Simulation summary

Within PET-OMat-S (machine-learned potential), chalcopyrite copper gallium diselenide (under 4 GPa pressure) (remark: without LO-TO splitting) is found to have a highest optical phonon frequency at Γ of 251 cm^-1. As measured, CuGaSe2 (I-42d) at ambient pressure has a highest zone-centre phonon of 257 cm⁻¹ (polarised infrared reflectivity).
GaAl4P5 (No. 44) was studied in GGA-PBEsol, where its longest Ga–X distance (X = first-shell neighbor) equals 2.363 angstrom.
Ga2BN2Sb (No. 156) was studied in rev-vdW-DF2, where its V/N equals 14 A^3/atom.
NiPd (R-3m) was studied in GGA-PBEsol, where its V/N equals 13 A^3/atom.
CdZnS2 (No. 156) (under biaxial strain of +1.5% in the (0001) plane) was studied in PET-MAD-S 1.6 (machine-learned potential), where its strain energy Es equals 3.407 meV/atom and its direction-averaged in-plane stress σip (positive for tension) equals 1.607 GPa.
Within GGA-PBEsol, NbMo (R-3m) (on the lattice of WMo) is found to have a N(E) within ~0.2 eV of EF of 0.958 states/eV per atom.
Cu2GaInO4 (No. 164) was studied in GGA-PBE, where its calculated smallest valence-to-conduction band gap at the same k-point equals 1.080 eV.
Within GGA-PBE, TaSi5C6 (R3) is found to have a formation enthalpy of 0.0 eV/atom.
NiAg3 (No. 25) was studied in PET-OMat-S (machine-learned potential) (remark: without LO-TO splitting), where its highest optical phonon frequency at Γ equals 191 cm^-1.
In2NP (No. 26) (uniaxial strain ∥ [100]: +2%) was studied in r²SCAN+rVV10 (remark: without LO-TO splitting), where its highest optical phonon frequency at Γ equals 526 cm^-1.
Within GGA-PBE, ScInN2 (C2/m) is found to have a V/N of 12 A^3/atom.
Al2GeSiO7 (No. 8) was studied in GGA-PBE, where its V/N equals 11 A^3/atom.
Pb2SnNb3O9 (P-3m1) was studied in MACE-MPA-0 (machine-learned potential), where its V/N equals 14 A^3/atom.
Ga2TeSe (R3m) was studied in PBE+D3(BJ) (remark: without LO-TO splitting), where its highest optical phonon frequency at Γ equals 288 cm^-1.
HfZrN2 (No. 123) (under biaxial strain of -3% in the (001) plane, other dimensions fixed) was studied in GGA-PBEsol (remark: without LO-TO splitting), where its highest optical phonon frequency at Γ equals 607 cm^-1.
Si6C5Ge (No. 156) (under 4.5 GPa pressure) was studied in GFN1-xTB (tight binding), where its N(E) within ~0.4 eV of EF equals 0.182 states/eV per atom.
GaAlAs2 (P3m1) (P3m1 order with 33% unlike pairs) was studied in PW91, where its calculated E_gap equals 0.8 eV.
Within GGA-PBEsol, NaKNb2O6 (No. 146) is found to have a ρ of 4.542 g/cm³, an average nearest-neighbour interatomic distance of 2.050 angstrom, a cell parameter a of 5.613 angstrom, a unit cell dimension c of 13.82 angstrom and a ⟨dNN⟩ (K site, 6-fold coordination) of 2.743 angstrom. Measurements on K0.5Na0.5NbO3 (alloy, Amm2) find a density of 4.46 g/cm³ (hot-pressed, dense ceramic).
Within GGA-PBEsol, Sr4AuInN2 (No. 38) (uniaxial strain ∥ [100]: +3.6%) is found to have a calculated E_gap of 0.0 eV.
K2AgTaS4 (No. 70) was studied in GGA-PBE, where its V/N equals 29 A^3/atom. In the lab, it shows a volume of 27.69 Å³/atom (diffraction).
Li2Ti2MnO7 (P21/m) was studied in PBE+U, where its V/N equals 11 A^3/atom.
H2CdTiO4 (Pm) was studied in GGA-PBEsol, where its ⟨dNN⟩ (Ti site, 6-fold coordination) equals 1.996 angstrom.
Within GGA-PBEsol, zinc-blende cadmium telluride is found to have an incompressibility of 41 GPa. As measured, it has a bulk modulus of 42.4 GPa.
SnZrSi2O8 (No. 38) (under 1.5 GPa pressure) was studied in HSE06@PBE, where its calculated smallest valence-to-conduction band gap at the same k-point equals 4.833 eV.
Within Stillinger-Weber (force field), Zn2Cd2SeTe3 (No. 160) (under biaxial strain of -3.6% in the (0001) plane) is found to have a strain energy Es of 22.02 meV/atom and a direction-averaged in-plane stress σip (positive for tension) of -3.467 GPa.
Li3Hg (No. 225) was studied in PET-OMat-S (machine-learned potential) (remark: without LO-TO splitting), where its highest optical phonon frequency at Γ equals 348 cm^-1.
Within r²SCAN, Nb3MoN4 (No. 25) (uniaxial ε_[010] = +4.5%, ε⊥ = 0) is found to have an average nearest-neighbour interatomic distance of 2.248 angstrom, a shortest bond length from N to its first coordination sphere of 2.240 angstrom and a longest N–X distance (X = first-shell neighbor) of 2.280 angstrom.
LaYO3 (lanthanum yttrium oxide) (No. 164) (constrained to the LaScO3 lattice) was studied in GGA-PBEsol, where its average nearest-neighbour interatomic distance equals 2.277 angstrom and its ⟨dNN⟩ (Y site, 4-fold coordination) equals 2.196 angstrom.
Within SevenNet-0 (machine-learned potential), RuPt4 (No. 139) (under biaxial strain of +1.5% in the (001) plane) is found to have a strain energy Es of 3.781 meV/atom and a direction-averaged in-plane stress σip (positive for tension) of 2.535 GPa.
Pb2HfTiO6 (No. 123) was studied in GGA-PBE (remark: doubtful: it includes the strain energy of another functional's geometry), where its formation enthalpy equals -2.4 eV/atom.
Within GGA-PBEsol, Ba2TiZrO6 (P4/mmm) is found to have a V/N of 14 A^3/atom.
AuMnC2O6 (No. 148) (under 20 GPa pressure) was studied in DFT-LDA, where its cell parameter a equals 4.674 angstrom, its unit cell dimension c equals 13.52 angstrom, its ρ equals 7.243 g/cm³, its average nearest-neighbour interatomic distance equals 1.436 angstrom, its shortest bond length from O to its first coordination sphere equals 1.278 angstrom and its longest O–X distance (X = first-shell neighbor) equals 1.278 angstrom.